compound; symmetry; system; measured; theory; remark; result
zirconium manganese cobalt germanide ZrMnCoGe; F-43m, #216; -; -; B3LYP+SOC; -; volume 14 Å³/atom
BaWO4 (barium tungstate); I4_1/amd, #141; -; -; DFT (PBEsol); -; volume 19 Å³/atom
Ga2AlAs3; C2221; -; -; MGGAC; -; hole mass (harmonic mean over directions) 0.245 m_e
WTaC2; P-3m1; on the lattice of TiTaC2; -; r2SCAN meta-GGA; -; "mean distance to the nearest neighbour 2.192 Å; mean distance from the W site to its 6 nearest neighbours 2.184 Å"
Cu2InBS4; I-4, #82; -; -; r2SCAN meta-GGA; -; "mean lattice thermal conductivity at 300 K 4.263 W/(m K); lattice thermal conductivity across the c axis at 300 K 4.229 W/(m K); lattice thermal conductivity along the c axis at 300 K 4.333 W/(m K); mean lattice thermal conductivity at 300 K with a single isotope of each element 4.303 W/(m K)"
ordered Si0.5Sn0.5; R-3m, #166; -; -; r2SCAN meta-GGA; -; "density 4.496 g/cm³; mean distance to the nearest neighbour 2.555 Å; lattice constant a 4.209 Å; lattice constant c 21.20 Å; mean distance from the Sn site to its 4 nearest neighbours 2.689 Å"
La2O2Te (lanthanum oxytelluride); P-3m1, #164; -; -; r2SCAN meta-GGA; -; elastic Debye temperature 313.3 K
ordered InP0.4Sb0.6; Imm2, #44; -; -; DFT (PBEsol); -; volume 31 Å³/atom
intermetallic Fe2NiGa; F-43m, #216; -; Fe2NiGa (Fm-3m): volume = 12.07 Å³/atom (diffraction); r2SCAN+rVV10; -; volume 12 Å³/atom
Ta2SbAsO10; P-4, #81; -; -; HSE12; -; computed band gap 4.8 eV
calcium platinum hydride Ca2PtH4; I4/mmm, #139; -; -; BEEF-vdW; -; bulk modulus 47 GPa
Pb3Zn2STe4; Cm; -; -; HSE06 hybrid DFT; -; "computed smallest direct gap 1.433 eV; hole mass (harmonic mean over directions) 0.729 m_e"
gold magnesium aluminum telluride AuMg2AlTe4; I-42m, #121; at 1.5 GPa; -; HSE06 hybrid DFT; -; computed band gap 2.2 eV
barium palladium telluride BaPdTe; Cmcm, #63; -; -; optB88-vdW; doubtful: the gap is so narrow that the bands may be crossed or inverted; computed band gap 0.0 eV
cesium yttrium lutetium fluoride CsYLuF7; Amm2, #38; -; -; SOGGA; doubtful; hole mass (harmonic mean over directions) 6.080 m_e
lanthanum scandium aluminum nitride LaSc2AlN4; Pmmm, #47; -; -; r2SCAN meta-GGA; -; lowest optical phonon at the zone centre (negative if imaginary) -296.1 cm⁻¹
BaC2 (barium acetylide); C2/c, #15; -; -; r2SCAN meta-GGA; -; lowest optical phonon at the zone centre (negative if imaginary) 46.37 cm⁻¹
intermetallic MgNi2Al; P4/mmm, #123; -; -; DFT (PBEsol); -; formation energy -0.4 eV/atom
intermetallic Lu2Zr2Ag; I4/mmm, #139; -; -; SevenNet-0 (machine-learned potential); doubtful: it relaxed to a cell whose proportions differ from the given one's by over 8%; "elastic constant C44 15.09 GPa; Poisson's ratio (Hill average) 0.422; longitudinal speed of sound in a polycrystal 2.894 km/s; transverse speed of sound in a polycrystal 1.065 km/s; elastic Debye temperature 123.5 K"
VWRhAu; Pmmm; -; -; DFT (PBEsol); -; formation energy 0.0 eV/atom
lutetium copper oxide LuCuO2; P6_3/mmc, #194; -; -; DFT (PBEsol); -; formation energy -2.4 eV/atom
intermetallic MgYAu4; F-43m, #216; -; -; rVV10; -; density of states within about 0.2 eV of the Fermi level 0.596 states/eV per atom
Fe2Zn2Ge; P-3m1; -; -; r2SCAN meta-GGA; -; lowest optical phonon at the zone centre (negative if imaginary) 42.36 cm⁻¹
hafnium vanadium iodide HfVI6; C2/m, #12; +1.5% (0001) biaxial strain, out-of-plane dimension fixed; -; HSE06+D3(BJ); -; largest spin moment on one atom 2.582 μB
hafnium tantalum palladium silicide Hf3TaPd2Si4; Cm, #8; -; -; DFT (PBEsol); -; formation energy -0.9 eV/atom
Cs2HfCl4Br2; I4/mmm, #139; -; -; LDA (VWN); -; computed smallest direct gap 3.519 eV
aluminum indium tungsten oxide AlInW2O8; P-3m1, #164; -; -; PET-OMat-S (machine-learned potential); -; "shear modulus (Hill average) 24.42 GPa; Young's modulus (Hill average) 60.10 GPa; elastic constant C11 120.5 GPa; elastic constant C12 53.84 GPa; elastic constant C13 14.84 GPa; elastic constant C33 27.93 GPa"
calcium platinum nitride CaPtN; P4_2/mmc, #131; (110) in-plane biaxial strain of +3%; -; HSE06 hybrid DFT; -; "density of states within about 0.2 eV of the Fermi level 0.245 states/eV per atom; energy relative to the unstrained cell 9.828 meV/atom; mean in-plane stress, positive in tension 3.072 GPa"
Cs2NaWF6; Fm-3m; -; -; r2SCAN meta-GGA; -; volume 17 Å³/atom
SnB2TiO6; R-3; -; -; DFT (PBEsol); -; "elastic constant C13 83.19 GPa; elastic constant C33 117.0 GPa; elastic constant C44 36.17 GPa; Poisson's ratio (Hill average) 0.308; longitudinal speed of sound in a polycrystal 6.649 km/s; transverse speed of sound in a polycrystal 3.504 km/s"
Hf4SnPbAs6; I-42m; -; -; PET-OMat-S (machine-learned potential); without LO-TO splitting; highest zone-center phonon frequency 232 cm-1
ordered Mg0.5Cd0.5Se; R3m, #160; -; -; DFT (PBEsol); doubtful; lattice thermal conductivity along the c axis at 300 K 5.797 W/(m K)